First-principles data

Task: estimate the r²SCAN result for TaSn2 (#70).
Answer: unit-cell parameter a 5.668 Å, unit-cell parameter b 9.830 Å, length of lattice vector c 19.25 Å, density 10.36 g/cc, mean nearest-neighbour distance 2.885 Å and closest atom–atom distance 2.838 Å
Experiment gives TaSn2 (Fddd) a = 5.628, b = 9.801, c = 19.177 Å (diffraction, on the paper's own axes).

Q: What does r²SCAN give for SrPt4B (#191)?
A: The unit-cell parameter a is 5.548 Å and the length of lattice vector c is 7.526 Å.

Q: What does GGA-PBEsol give for Rh2MnSe6 (#2)?
A: The unit-cell parameter a is 3.632 Å, the unit-cell parameter b is 4.933 Å, the length of lattice vector c is 9.348 Å, the density is 7.424 g/cc, the mean nearest-neighbour distance is 2.418 Å and the mean bond length at the Mn site for 6-fold coordination is 2.405 Å.

Q: What does r²SCAN give for S_As (site 4 of 4) in In2GaPAs2 (#6) (1 in every 8 substituted)?
A: The unit-cell parameter a is 7.226 Å, the unit-cell parameter b is 4.170 Å, the length of lattice vector c is 10.25 Å, the doped-site bond distance d_avg, averaged over the 4 nearest neighbours is 2.636 Å and the ΔV_atom/V_atom is 0.377 %.

Q: What does r²SCAN give for Pt5Zn6 (Immm)?
A: The unit-cell parameter a is 4.346 Å, the unit-cell parameter b is 5.774 Å and the length of lattice vector c is 13.05 Å.

Task: estimate the r²SCAN result for Ag_Zn in HgZnSe2 (#115) (1 in every 8 substituted).
Answer: unit-cell parameter a 4.179 Å, length of lattice vector c 5.982 Å, doped-site bond distance d_avg, averaged over the 4 nearest neighbours 2.605 Å and ΔV_atom/V_atom 0.781 %

Q: What does HSE give for K4H3F (I4/mmm)?
A: The unit-cell parameter a is 5.566 Å, the length of lattice vector c is 11.19 Å, the density is 1.710 g/cc, the mean nearest-neighbour distance is 2.747 Å and the closest atom–atom distance is 2.687 Å.

Task: estimate the r²SCAN result for Mo_Ta (3-fold site) in Ta3AlC2 (#194) (1 in every 24 substituted).
Answer: unit-cell parameter a 3.086 Å, length of lattice vector c 19.16 Å, doped-site bond distance d_avg, averaged over the 3 nearest neighbours 2.188 Å and ΔV_atom/V_atom -0.284 %

Task: estimate the r²SCAN result for Cu2HgSnS2Te2 (#42).
Answer: unit-cell parameter a 8.379 Å, unit-cell parameter b 8.395 Å and length of lattice vector c 11.66 Å

Task: estimate the r²SCAN result for As_Ti in Cr3Si-type Ti3Pt (1 in every 24 substituted).
Answer: unit-cell parameter a 5.021 Å, doped-site bond distance d_avg, averaged over the 14 nearest neighbours 2.935 Å and ΔV_atom/V_atom -0.110 %

Q: What does GGA-PBEsol give for I_Se in CeSeH (#194) (1 in every 8 substituted)?
A: The unit-cell parameter a is 3.976 Å, the length of lattice vector c is 7.899 Å, the doped-site bond distance d_avg, averaged over the 12 nearest neighbours is 3.068 Å and the ΔV_atom/V_atom is 2.967 %.

Q: What does r2SCAN+D3(BJ) give for P_O (3-fold site) in LiH3O2 (#12) (1 in every 16 substituted)?
A: The unit-cell parameter a is 7.626 Å, the unit-cell parameter b is 8.198 Å, the length of lattice vector c is 3.189 Å, the mean separation between the doped site and its nearest neighbour (NN) is 1.406 Å and the ΔV_atom/V_atom is 7.528 %.

Q: What does r2SCAN+D3(BJ) give for HfTi4Se8Te2 (#164)?
A: The unit-cell parameter a is 3.614 Å and the length of lattice vector c is 30.85 Å.

Q: What does r²SCAN give for Ti4ZnGe7 (I-4m2)?
A: The unit-cell parameter a is 3.656 Å and the length of lattice vector c is 28.51 Å.

Q: What does rVV10 give for Pb_Tl in HCuTlSeO5 (#11) (1 in every 4 substituted) (remark: not the ground state)?
A: The unit-cell parameter a is 4.565 Å, the unit-cell parameter b is 6.076 Å, the length of lattice vector c is 8.959 Å, the doped-site bond distance d_avg, averaged over the 8 nearest neighbours is 2.720 Å and the ΔV_atom/V_atom is -0.558 %.

Q: What does r²SCAN give for In2SbSe (P4/mmm)?
A: The unit-cell parameter a is 4.230 Å and the length of lattice vector c is 5.928 Å.

Q: What does r2SCAN+rVV10 give for Sn2S3 (#11)?
A: The unit-cell parameter a is 7.646 Å, the unit-cell parameter b is 3.757 Å, the length of lattice vector c is 8.509 Å, the density is 4.579 g/cc, the mean nearest-neighbour distance is 2.595 Å and the lattice angle β of the conventional cell is 98.16 °.
In experiments on Sn2S3 (ottemannite, Pnma), the density is 4.806 g/cm³ (calculated from X-ray cell).

Task: estimate the r²SCAN result for a 2D sheet of VPtSe4.
Answer: unit-cell parameter a 3.603 Å, unit-cell parameter b 5.927 Å and vertical distance between the top and bottom atoms 3.300 Å

Q: What does r²SCAN give for Si_Ge in Mo4GaGeC2 (#187) (1 in every 4 substituted)?
A: The unit-cell parameter a is 3.101 Å, the length of lattice vector c is 12.70 Å, the doped-site bond distance d_avg, averaged over the 6 nearest neighbours is 2.625 Å and the ΔV_atom/V_atom is -0.458 %.

Task: estimate the r²SCAN result for Zr_Sc in ScNbAs (#129) (1 in every 8 substituted).
Answer: unit-cell parameter a 3.853 Å, length of lattice vector c 7.456 Å, doped-site bond distance d_avg, averaged over the 5 nearest neighbours 2.818 Å and ΔV_atom/V_atom -0.085 %

Q: What does r²SCAN give for Au_Cu (5-fold site) in Sr2MgCu3As4 (#21) (1 in every 9 substituted)?
A: The unit-cell parameter a is 6.157 Å, the unit-cell parameter b is 6.192 Å, the length of lattice vector c is 10.50 Å, the doped-site bond distance d_avg, averaged over the 5 nearest neighbours is 2.659 Å and the ΔV_atom/V_atom is 1.827 %.

Q: What does r²SCAN give for TiRu2Si (#225)?
A: The unit-cell parameter a is 5.960 Å, the density is 8.725 g/cc, the mean nearest-neighbour distance is 2.581 Å and the mean bond length at the Ru site for 8-fold coordination is 2.581 Å.
In the lab, it shows a = 5.96 Å (L2_1, powder, XRD Rietveld refinement).

Q: What does r²SCAN give for UCrC2 (#62)?
A: The unit-cell parameter a is 5.469 Å, the unit-cell parameter b is 3.125 Å and the length of lattice vector c is 10.68 Å.
Experiment gives it a = 5.42, b = 3.22, c = 10.61 Å (on the paper's own axes).

Task: estimate the r²SCAN result for Ag_Nb (6-fold site) in hexagonal perovskite Ba5Nb4O15 (1 in every 4 substituted).
Answer: unit-cell parameter a 5.797 Å, length of lattice vector c 11.82 Å, doped-site bond distance d_avg, averaged over the 6 nearest neighbours 2.036 Å and ΔV_atom/V_atom -0.508 %

Task: estimate the r²SCAN result for TiVAl2 (#139).
Answer: unit-cell parameter a 3.873 Å, length of lattice vector c 8.008 Å, density 4.223 g/cc, mean nearest-neighbour distance 2.739 Å and closest atom–atom distance 2.739 Å

Task: estimate the r²SCAN result for Cd_Pt (10-fold site) in Pt2Ge (#157) (1 in every 18 substituted).
Answer: unit-cell parameter a 6.870 Å, length of lattice vector c 3.530 Å, doped-site bond distance d_avg, averaged over the 10 nearest neighbours 2.809 Å and ΔV_atom/V_atom 3.009 %

Task: estimate the HSE result for Cd2Zn3S2Se3 (R3m).
Answer: unit-cell parameter a 4.072 Å, length of lattice vector c 50.27 Å, density 4.983 g/cc, mean nearest-neighbour distance 2.456 Å and closest atom–atom distance 2.340 Å

Q: What does HSE give for SrCaZnP2 (#36)?
A: The unit-cell parameter a is 4.156 Å, the unit-cell parameter b is 16.21 Å, the length of lattice vector c is 6.970 Å, the density is 3.608 g/cc, the mean nearest-neighbour distance is 2.673 Å and the closest atom–atom distance is 2.454 Å.

Q: What does r²SCAN give for Al_Mg in MgIn7 (#225) (1 in every 4 substituted)?
A: The unit-cell parameter a is 9.314 Å, the doped-site bond distance d_avg, averaged over the 12 nearest neighbours is 3.276 Å and the ΔV_atom/V_atom is -0.164 %.

Q: What does r²SCAN give for NbTi2Si3C6 (#156)?
A: The unit-cell parameter a is 3.201 Å and the length of lattice vector c is 16.12 Å.

Q: What does HSE give for Nb_In (site 1 of 2) in monoclinic InVO4 (#12) (25% Nb doping)?
A: The unit-cell parameter a is 10.34 Å, the unit-cell parameter b is 9.328 Å, the length of lattice vector c is 7.060 Å, the doped-site bond distance d_avg, averaged over the 6 nearest neighbours is 2.053 Å and the ΔV_atom/V_atom is -0.744 %.

Task: estimate the r²SCAN result for SrPd3CuB (P6/mmm).
Answer: unit-cell parameter a 5.565 Å and length of lattice vector c 7.182 Å